MACE-MPA-0 (machine-learned potential) gives CdMg5Te6 in C2 an average volume per atom of 27.7 Å³ per atom.
DFT (PBE) gives Zr2GeSiO8 in I-4 (uniaxial [110] strain of +1.2%) a strain energy per atom of 1.236 meV per atom and a uniaxial stress (+ tensile, − compressive) of 3.346 GPa.
CHGNet 0.3.0 (machine-learned potential) gives YSc2N3 in P-3m1 (+1% biaxial strain parallel to (10-10)) a strain energy per atom of 1.999 meV per atom and a mean in-plane stress σ_∥ (positive = tensile) of 2.530 GPa.
HSEsol predicts that GdTaP2Cl2 in R-3m has a magnetic moment per atom of 1.17 μB per atom.
PET-MAD-S 1.6+D3(BJ) (machine-learned potential) gives InGaAl2Se6 in Cm (+2.4% biaxial strain in the (001) plane) a strain energy per atom of 7.859 meV per atom and a mean in-plane stress σ_∥ (positive = tensile) of 1.882 GPa.
DFT-LDA gives Sc2Ge2Te5 in P-3m1 (-0.8% biaxial strain parallel to (10-10)) a strain energy per atom of 0.956 meV per atom and a mean in-plane stress σ_∥ (positive = tensile) of -0.717 GPa.
r²SCAN+rVV10 predicts that a nanosheet of molybdenum disulphide (in-plane ε_xx = ε_yy = -0.5%) has a work function of 5.90 eV.
Stillinger-Weber (force field) gives ordered Cd0.2Hg0.8Te in I-4m2 (-1.5% biaxial strain parallel to (100)) an average volume per atom of 33.2 Å³ per atom.
revPBE+D3(BJ) gives β-tin(IV) nitride a C11 of 95.36 GPa, a C12 of 138.8 GPa, a C13 of 63.02 GPa, a C33 of 234.3 GPa and a C44 of 36.06 GPa.
PBE+U gives Mn2Os2O9 in Fdd2 a magnetic moment per atom of 0.00 μB per atom.
HSE06@PBE predicts that ordered GaSe0.25S0.75 in Pm has a theoretical E_g (direct) of 2.820 eV.
DFT (PBE) gives Na2Ba6BiSbO12 in R-3 a formation energy of -2.16 eV/atom.
rSCAN predicts that Nb3Mn3Al2 in R3m has a magnetic moment per atom of 0.85 μB per atom.
DFT (PBEsol) gives Sr2TiNbO6 in I4/m (-1.5% biaxial strain in the (001) plane) an electronic density of states near the Fermi level (within about 0.2 eV) of 0.211 states/eV per atom, a strain energy per atom of 6.194 meV per atom and a mean in-plane stress σ_∥ (positive = tensile) of -5.114 GPa.
optB88-vdW predicts that WSeTe in P63mc (-2.25% biaxial strain parallel to (0001)) has an average volume per atom of 22.8 Å³ per atom.
Measurements on SnO (P4/nmm) find a volume of 18.13 Å³/atom (296 K, diffraction). PBE+D3(BJ) gives alpha-stannous oxide an average volume per atom of 17.5 Å³ per atom.
DFT (PBE) predicts that a nanosheet of Bi2GaSbTe6 (cell parameters taken from Bi2InSbTe6) has a valence band maximum below the vacuum level of 5.04 eV.
DFT-LDA predicts that AlB3N4 in Pmm2 (remark: doubtful) has a CBM effective mass of 0.72 m0.
DFT (PBEsol) predicts that Co2PtNiSi4 in Pm has an average volume per atom of 12.4 Å³ per atom.
PET-OMat-S (machine-learned potential) predicts that ThCoSn4 in Cmcm (remark: doubtful: it relaxed to a cell whose proportions differ from the given one's by over 8%) has an average volume per atom of 23.5 Å³ per atom.
PET-OMAD-S (machine-learned potential) predicts that Ag9Sn5 in P3m1 has an average volume per atom of 20.1 Å³ per atom.
SevenNet-0 (machine-learned potential) gives tungsten mononitride in P63mc (under 8 GPa) an enthalpy difference with respect to the WC-type structure of 60.32 meV per atom.
AM05 gives CoPd2NiGe4 in Pm (remark: doubtful: it includes the strain energy of another functional's geometry) a formation energy of -0.38 eV/atom.
DFT-LDA predicts that GeSi2O6 in C222 (uniaxial [100] strain of +1.6%) has a theoretical E_g (direct) of 4.334 eV.
MACE-MPA-0 (machine-learned potential) predicts that Li6MgO4 in P63mc has a frequency of the lowest Γ-point optical mode (negative values denote imaginary frequencies) of -162.4 cm-1.
DFT (PBE) predicts that TiNbC2 in P4/mmm has a bulk resistivity × MFP, directional mean of 9.632 10⁻¹⁶ Ω m², a bulk resistivity × MFP, basal plane of 9.771 10⁻¹⁶ Ω m², an out-of-plane (c-axis) ρλ product of 9.365 10⁻¹⁶ Ω m², a Voigt-Reuss-Hill Poisson ratio ν_VRH of 0.201, a polycrystalline longitudinal sound velocity of 9.376 km s⁻¹ and a transverse elastic wave velocity in the polycrystal of 5.737 km s⁻¹.
rSCAN predicts that antiperovskite Ca3PbO in Pm-3m (at 1 GPa) has a polycrystalline longitudinal sound velocity of 4.957 km s⁻¹, a transverse elastic wave velocity in the polycrystal of 3.078 km s⁻¹ and a Debye temperature (elastic) of 358.6 K.
DFT (PBE) gives Y3ScCu4 in Im-3m (-1% biaxial strain parallel to (111)) an electronic density of states near the Fermi level (within about 0.2 eV) of 0.652 states/eV per atom, a strain energy per atom of 1.757 meV per atom and a mean in-plane stress σ_∥ (positive = tensile) of -1.422 GPa.
optB88-vdW gives CsSbP2O8 in P-3 (uniaxial [0001] strain of +1.6%, laterally clamped) a CBM effective mass of 1.15 m0.
GFN1-xTB (tight binding) predicts that 3C-gallium(III) phosphide (+2.4% biaxial strain parallel to (001)) has a strain energy per atom of 8.176 meV per atom and a mean in-plane stress σ_∥ (positive = tensile) of 2.381 GPa.
PET-OMat-S (machine-learned potential) gives Ga5AlBi6 in Cm (remark: without LO-TO splitting) a top zone-centre optical mode of 263 cm-1.
As measured, CdSe (wurtzite, P63mc) has an electron mass of 0.13 m_e (300 K). DFT (PBEsol) predicts that CdSe in P63mc has a CBM effective mass of 0.05 m0.